DFT results

Experimentally, the (001) surface of TaC (Fm-3m) has a work function of 4.3 eV ((001) face, experiment quoted from Aizawa).
Q: What does PBE give for the (001) facet of cubic TaC (13.4 Å thick film)?
A: The electron work function is 3.64 eV.

Task: estimate the PBE result for the (100) facet of Pb6S5Se [C2/m] (12.8 Å thick film).
Answer: calculated direct band gap 1.117 eV